NbI5 [P-1, triclinic], external pressure of 8 GPa | PET-OMat-S+D3(BJ) (machine-learned potential) | mean atomic volume 28.9 Å3/atom; vs measured: NbI5 (P-1) at ambient pressure: volume 37.95 Å³/atom (diffraction)
LiCdI3 [C2/m], +0.8% uniaxial strain along [100] | HSE06+D3 | longest center-to-vertex distance in the Li coordination polyhedron 3.082 angstrom
Ga2Al2NAs3 [P3m1] | GFN1-xTB (tight binding) | mean atomic volume 20.1 Å3/atom
PdAuSn6 [R-3, rhombohedral] | AM05 | calculated energy band gap 0.00 eV
MgMoN2 [R-3m] | r2SCAN | electronic DOS in a window of about ±0.2 eV centered on the Fermi energy 0.307 states/eV per atom | average v_F 4.527 10⁵ m/s | modulus of rigidity (Hill average) 153.5 GPa | aggregate Young's modulus Y (VRH) 380.9 GPa | elastic constant C11 467.8 GPa | elastic constant C12 112.1 GPa
Cd6TeS5 [P31m, trigonal] | HSE06 (remark: doubtful: it includes the strain energy of another functional's geometry) | E_f -0.70 eV atom⁻¹
La2NBr2 [P-3m1] | rev-vdW-DF2 | E_f -1.92 eV atom⁻¹
PuCl3 [P63/mmc] | r2SCAN | E_f -2.34 eV atom⁻¹; vs measured: PuCl3 (P63/m): formation enthalpy -230.1 kcal/mol (298 K)
Pb2SnS3 [Immm, orthorhombic], relaxed from Immm | PBEsol | mean atomic volume 25.0 Å3/atom
Ba5Hg [C2/m] | PBEsol | mean atomic volume 49.6 Å3/atom
MoTe2 [P-6m2] | r2SCAN+rVV10 | E_f -0.29 eV atom⁻¹; vs measured: MoTe2 (P21/m): formation enthalpy -84 kJ/mol, or -0.2902 eV/atom (powder, 298.15 K, quoted from O'Hare and Hope)
Co3Pt4Cu5 [P3m1], +1.5% uniaxial strain along [11-20] | HISS | net magnetic moment μ 0.53 μ_B/atom